Calculated properties

Compound  Space group  Case  Functional  Remark  Calculated band gap [eV]  experiment
C6H6N4O2  P-1  at 4 gigapascals  LDA  -  2.06  -
MoP2  C2/m  uniaxially strained by +1.2% along [001]  r²SCAN+SOC  -  0.00  unstrained MoP2 (orthorhombic Cmc21): band gap 0 eV (metallic, no gap)
Rb2InGaAs2O  Cm  at 3 gigapascals  HSE06  -  1.89  -
La4NiO8  Cmmm  -  PBEsol  doubtful: the cells may differ in a second way, such as a distortion that only some of them made, so their differences needn't come from the stated change  0.67  -
Mn5Ge  P-62m  -  HISS  -  0.00  -
ZnCdHg3S2Te3  Pm  biaxial ε∥ = -0.5%, (001) plane  HSE06  -  0.00  -
MgTi2B6  P6/mmm  -  HSE06  -  0.00  -
MnPtSi2  P21  ferromagnetic  vdW-DF-cx  -  0.00  -
MnC18N5H16O4  P-1  +4.5% [001] uniaxial strain, lateral dimensions fixed  RS-DDH  -  3.94  -
Co4NiAg3  R-3m  -  AM05  -  0.00  -
Fe9CoPt2  C2/m  +4.5% biaxial strain in the (001) plane, other dimensions held  PBEsol  -  0.00  -
Mn2Co3Pt4Ni3  P2/m  -  PBEsol  -  0.00  -